A sheet of PtO2 (two layers, parallel, O over O) was studied in vdW-DF-C09, where its binding energy per unit area between the two layers equals 0.362 J/m². Within PBEsol, cubic AlCNi3 [Pm-3m, No. 221] is found to have a length of lattice vector a of 3.730 angstrom, a calculated density of 6.884 g/cm³, a mean nearest-neighbor separation of 2.019 angstrom and a mean nearest-neighbour (NN) distance of aluminum for a coordination number of 12 of 2.637 angstrom. Within HSE06@PBE, a sheet of WSeTe (two layers, parallel, Se over Te) (remark: doubtful) is found to have an ionisation energy of 4.20 eV. Within optB88-vdW, monoclinic Si2TeS3 [C2, No. 5] is found to have a me* of 0.52 m_e. A nanosheet of SnS2 (two monolayers in the same orientation, sulfur above sulfur) was studied in LDA, where its calculated band-gap energy equals 1.30 eV. Within r2SCAN+rVV10, a nanosheet of WS2 (two monolayers stacked with a 180° twist, sulfur above tungsten) is found to have an ionisation energy of 5.54 eV. orthorhombic Ag2InGaSe4 [P222_1, No. 17] (2:2 superlattice) was studied in r2SCAN, where its formation energy from the elements equals -0.54 eV per atom. Within HSE06@PBE, trigonal In2Al2SSe3 [P3m1, No. 156] is found to have a calculated band-gap energy of 1.70 eV. A nanosheet of BiInSeTe2 was studied in LDA (remark: doubtful), where its ionisation energy equals 5.63 eV. Y2Au2SnGe [P3m1] (1 + 1 superlattice) was studied in PET-OMat-S (machine-learned potential), where its Debye temperature from elastic constants equals 246.8 K. MnPtTe2 [Pmma] was studied in PBEsol, where its volume equals 20.6 Å³/atom. Within PET-MAD-S 1.6 (machine-learned potential), trigonal TaNbC2 [P321, No. 150] is found to have a volume of 12.2 Å³/atom. Within PET-OMat-S (machine-learned potential), monoclinic HfTiN2 [C2/m, No. 12] is found to have a bulk modulus B of 251 GPa. trigonal HfWN2 [P-3m1, No. 164] was studied in PBE, where its mean density of states in a window of roughly ±0.4 eV centred on EF equals 0.280 states/eV per atom. Within PET-OMat-S (machine-learned potential), monoclinic ZrWSn2Se4S4 [P2, No. 3] (2:2 superlattice) is found to have a formation energy from the elements of -0.60 eV per atom. monoclinic InGaAl2O6 [Pm, No. 6] (2:2 superlattice) was studied in r2SCAN (remark: doubtful), where its hole eff. mass (directional harmonic avg.) equals 1.488 m_e. rhombohedral HgGeO3 [R-3c, No. 167] was studied in PBEsol, where its calculated density equals 9.918 g/cm³, its mean nearest-neighbor separation equals 1.994 angstrom, its length of lattice vector a equals 5.320 angstrom, its length of lattice vector c equals 13.16 angstrom and its mean nearest-neighbour (NN) distance of germanium for a coordination number of 6 equals 1.937 angstrom. Within r2SCAN, a nanosheet of InGaS2 (remark: doubtful) is found to have an electron affinity χ of 4.35 eV. Within PBE+D3(BJ), trigonal HfZrS2TeSe [P3m1, No. 156] (4:4 superlattice) is found to have a volume of 24.0 Å³/atom. Within r2SCAN+D3(BJ), a nanosheet of SnSSe (remark: doubtful) is found to have an ionisation energy of 6.59 eV. As measured, Mg0.5Zn0.5O (alloy) has a band gap of 4.5 eV (film, metastable solid solution). trigonal MgZnO2 [P3m1, No. 156] (1:1 superlattice) was studied in HSE06@PBE, where its calculated band-gap energy equals 3.46 eV. When Ga2AsP (alloy, F-43m) is measured, the band gap is 2.0 eV (300 K). Within HSE06@PBE, tetragonal Ga2AsP [P-4m2, No. 115] (2:2 superlattice) is found to have a calculated band-gap energy of 1.91 eV. Within PBE, trigonal NaTi2O3 [P-3m1, No. 164] is found to have a volume of 10.5 Å³/atom. ScIn2GaN4 [R-3m] was studied in SevenNet-l3i5 (machine-learned potential), where its volume equals 11.9 Å³/atom. A nanosheet of HgGeSe2 was studied in PBEsol (remark: doubtful: the gap is so narrow that the bands may be crossed or inverted), where its calculated band-gap energy equals 0.14 eV. Within rSCAN, trigonal ZrSnS2SeTe [P3m1, No. 156] (1:1 superlattice) is found to have a calculated band-gap energy of 0.00 eV. Within PBEsol, GeCAs2O [Cc] is found to have a formation energy from the elements of 0.03 eV per atom. Within HSE06@PBE, orthorhombic In2GaAlAs2P2 [Pmm2, No. 25] (1:1 superlattice) is found to have a calculated band-gap energy of 1.15 eV. A nanosheet of NbS2 was studied in PET-OMAD-S (machine-learned potential) (remark: doubtful: it includes the strain energy of another functional's geometry), where its formation energy from the elements equals -1.10 eV per atom. W2HfTiO8 [Pmma] (2 + 2 superlattice) was studied in PET-OMAD-S (machine-learned potential), where its shear modulus (VRH average) equals 73.81 GPa, its Young's modulus (Voigt–Reuss–Hill average) equals 200.3 GPa, its isotropic Poisson ratio (VRH) equals 0.357, its polycrystalline longitudinal elastic wave velocity vl equals 6.127 km/s, its aggregate shear-wave velocity VS equals 2.890 km/s and its Debye temperature from elastic constants equals 431.4 K. Within PBE, trigonal HfMoCN [P-3m1, No. 164] (2:2 superlattice) is found to have a formation energy from the elements of -0.42 eV per atom. Experimentally, NiB (CrB type, Cmcm) has a density of 7.13 g/cm³. orthorhombic NiB [Pnma, No. 62] was studied in PBEsol, where its calculated density equals 7.332 g/cm³, its mean nearest-neighbor separation equals 1.947 angstrom, its length of lattice vector a equals 5.421 angstrom, its b equals 2.959 angstrom, its length of lattice vector c equals 3.925 angstrom and its mean nearest-neighbour (NN) distance of nickel for a coordination number of 7 equals 2.135 angstrom.